DFT results

Calculations on LiMgTeI in P3m1, no. 156 with DFT-PBEsol (remark: doubtful) yield a hole mass (harmonic mean over directions) of 0.481 m_e. Calculations on intermetallic AgInSn₂ in P4/mmm, no. 123 with SCAN+rVV10 (remark: doubtful: it relaxed to a cell whose proportions differ from the given one's by over 8%) yield a volume of 24.1 Å³/atom. Calculations on Cs₃Rb₃Zn₂HgTe₃ in Imm2, no. 44 with DFT-r2SCAN yield a highest zone-centre vibration of the computed cell of 79.30 cm⁻¹ and an energy of mixing from CsRbHgTe and CsRbZnTe in the F-43m structure of 0.002 meV/atom. Calculations on intermetallic Zr₂Zn₂GaAl in P6̄m2, no. 187 with PET-OMAD-S (machine-learned potential) yield an elastic constant C44 of 88.48 GPa, a Poisson's ratio (Hill average) of 0.218, a longitudinal speed of sound in a polycrystal of 5.613 km/s, a transverse speed of sound in a polycrystal of 3.371 km/s and an elastic Debye temperature of 432.6 K. With OFR2, we obtain for intermetallic Cr₇Al₂ in P3̄m1, no. 164 (remark: doubtful: it includes the strain energy of another functional's geometry) a formation energy of 0.00 eV/atom. Calculations on HfTeH₂ in Pmn2₁, no. 31 with MACE-MPA-0 (machine-learned potential) yield a volume of 14.1 Å³/atom. Calculations on K₂CaH₃F in Immm, no. 71 ((001) biaxial strain, ε = -0.5%) with HSE06+BSE yield a binding energy of the lowest direct exciton of 1.158 eV, an energy of the lowest bright exciton of 3.354 eV and a refractive index at 589 nm with excitons of 1.878. Calculations on Hg₄ZnS₄Te in Imm2, no. 44 with GAM yield a calculated band gap of 0.00 eV. With SevenNet-l3i5 (machine-learned potential), we obtain for intermetallic HfMnPt₂ in I4/mmm, no. 139 (remark: without LO-TO splitting) a highest zone-center phonon of 240 cm-1. Calculations on wurtzite cadmium(II) selenide in P6₃mc, no. 186 (external pressure of 1 GPa) with Stillinger-Weber (force field) yield a volume of 27.2 Å³/atom. As measured, CdSe (P63mc) at ambient pressure has a volume of 28.05 Å³/atom (diffraction). With SevenNet-l3i5+D3(BJ) (machine-learned potential), we obtain for GaAsSiSe in P3m1 an elastic constant C44 of 12.92 GPa and a Poisson's ratio (Hill average) of 0.287. Calculations on Bi₄O₂S₂TeSe in Cm, no. 8 with HSE06+D3(BJ) yield a calculated smallest direct gap of 1.061 eV and a hole mass (harmonic mean over directions) of 0.415 m_e.